1. Sc2MnS4 (C2/m): HSE06 theoretical widest DOS gap near the Fermi level EF 2.207 eV, theoretical HOMO-LUMO gap 2.207 eV, largest local spin magnetic moment μ_spin 4.539 Bohr magnetons; vs experiment: Sc2MnS4 (cubic spinel, Fd-3m): ordered moment = 5.27 μB (single crystal, for Mn, 1.38 K, single-crystal neutron diffraction refinement)